{"formula": "PbSiGe2", "sg": "R3m", "xc": "SevenNet-0 (machine-learned potential)", "remark": "doubtful: it relaxed to a cell whose proportions differ from the given one's by over 8%", "Hill shear modulus [GPa]": 8.82, "E_VRH [GPa]": 24.70, "elastic constant C11 [GPa]": 49.91, "elastic constant C12 [GPa]": 31.25, "elastic constant C13 [GPa]": 37.55, "elastic constant C33 [GPa]": 62.46}
{"formula": "Sr2PbO3", "sg": "Immm", "xc": "LDA", "density of states within about 0.2 eV of the Fermi energy [states/eV per atom]": 0.152}
{"formula": "manganese monosulfide", "sg": "Fm-3m", "experimental value": "volume = 17.82 Å³/atom (diffraction)", "xc": "PBE", "remark": "not the ground state", "volume [Å³/atom]": 17}
{"formula": "Ba2TiTaO6", "sg": "P4/mmm", "case": "-2% biaxial strain in the (001) plane", "xc": "r2SCAN", "density of states within about 0.2 eV of the Fermi energy [states/eV per atom]": 0.213}
{"formula": "SrCuO2", "sg": "Cmcm", "xc": "PBEsol+D3(BJ)", "density of states within about 0.2 eV of the Fermi energy [states/eV per atom]": 0.177}
{"formula": "B20 manganese silicide", "sg": "P2_13", "experimental value": "saturation moment per atom = 0.2 μB (magnetization measurement)", "xc": "AM05", "net magnetization [μ_B/atom]": 0.4}
{"formula": "ordered LiTa0.5Nb0.5O3", "sg": "R-3", "case": "+0.8% biaxial strain in the (0001) plane", "xc": "PBEsol", "volume [Å³/atom]": 11}
{"formula": "NiAs-type iron monotelluride", "case": "started as Pnma", "experimental value": "FeTe (P4/nmm): ordered moment = 2 μB (for Fe, approximate value, slight excess Fe, neutron diffraction)", "xc": "LDA", "density of states within about 0.4 eV of the Fermi energy [states/eV per atom]": 0.992, "spin polarisation of the electronic states near the Fermi level [%]": -20.53, "maximum local spin moment [Bohr magnetons]": 1.291}